Simulation summary

Bi2Sb2TeSe5, sheet by PBE → E_vac − E_CBM 5.0 eV
ZnPbNP (P3m1), (112̄0) surface plane, thickness t = 3.8 Å by PBEsol → E_vac − E_CBM 4.9 eV
ordered W₀.₅Mo₀.₅Se₂ (Pm), ultrathin sheet, thickness 1 layer by HSE06@PBE → E_vac − E_CBM 3.3 eV
zinc blende beryllium telluride, (110) surface plane, thickness t = 17.8 Å by revPBE → E_vac − E_CBM 3.5 eV
wurtzite cadmium monosulfide, (101̄0) surface plane, thickness t = 7.2 Å by PBE → E_vac − E_CBM 4.2 eV [observed: CdS (P63mc): electron affinity = 4.5 eV (approximate value)]
CuInPI (R3m), (112̄0) surface plane, thickness t = 10.3 Å by HSE06+D4 → E_vac − E_CBM 3.7 eV
SiGe (C2/c), (001) surface, 7.2 Å film, hydrogen-capped by PBEsol → E_vac − E_CBM 3.6 eV
gallium monoarsenide, (110)-oriented film, thickness t ≈ 10 Å by r2SCAN → E_vac − E_CBM 4.1 eV
CdZnSe2 (P3m1), (11-20) surface, 4.1 Å film by r²SCAN+D4 → E_vac − E_CBM 3.3 eV
B1 yttrium(III) nitride, (001) surface plane, thickness t = 14.7 Å by HSE06@PBE → E_vac − E_CBM 2.6 eV
alpha-stannous sulfide (Pnma), (010) surface plane, thickness t = 6.0 Å by HSE06@PBE → E_vac − E_CBM 4.2 eV [observed: SnS (Pnma): electron affinity = 3.65 eV (single crystal, 300 K, XPS and IPES)]
Zn₄S₂SeTe (Cm), (010) surface plane, thickness t = 4.0 Å by PBE → E_vac − E_CBM 3.3 eV
cuprite (red copper oxide), (111) surface plane, thickness t = 12.4 Å by HSE03 → E_vac − E_CBM 4.0 eV [observed: Cu2O (cuprite, Pn-3m): electron affinity = 3.3 eV (approximate)]
B-ditantalum pentoxide (C2/c), (001) surface plane, thickness t = 5.4 Å by r2SCAN → E_vac − E_CBM 4.7 eV [observed: Ta2O5 (phase not stated): electron affinity = 3.3 eV]
InGaAlAs₃ (Imm2), (100) surface plane, thickness t = 8.2 Å by PBE+D3 → E_vac − E_CBM 4.0 eV
layered hexagonal AlN (P63/mmc), (10-10) surface, 17.2 Å film by PBE0@PBE → E_vac − E_CBM 2.0 eV [observed: AlN (P63mc): electron affinity = 1.9 eV]
MgSiO3 (C2/m), (100) surface, 20.7 Å film by r²SCAN+D3(BJ) → E_vac − E_CBM 2.8 eV
BiSb₃Te₆ (Pm), ultrathin sheet, thickness 1 layer by PBE+D3(BJ) → E_vac − E_CBM 4.2 eV
trirutile magnesium antimonate, (100) surface plane, thickness t = 4.7 Å by PBEsol → E_vac − E_CBM 6.2 eV
InSbTe₃, ultrathin sheet by PBEsol (remark: doubtful) → E_vac − E_CBM 4.6 eV
rock-salt CaTe (Fm-3m), (110) surface, 15.6 Å film by revPBE → E_vac − E_CBM 2.8 eV [observed: CaTe (Fm-3m): electron affinity = 3.53 eV (temperature dependence of conductivity and thermionic emission)]
BiSbI₆ (R3), ultrathin sheet, thickness 1 layer by PBE+D3 → E_vac − E_CBM 3.9 eV
SnSi₂CGe₂ (Imm2), (100) surface plane, thickness t = 3.8 Å by LDA → E_vac − E_CBM 4.3 eV
CdI2-type stannic selenide, ultrathin sheet, layer count 3 by PBEsol+D3 → E_vac − E_CBM 5.4 eV [observed: SnSe2 (P-3m1): electron affinity = 5.18 eV (n-type)]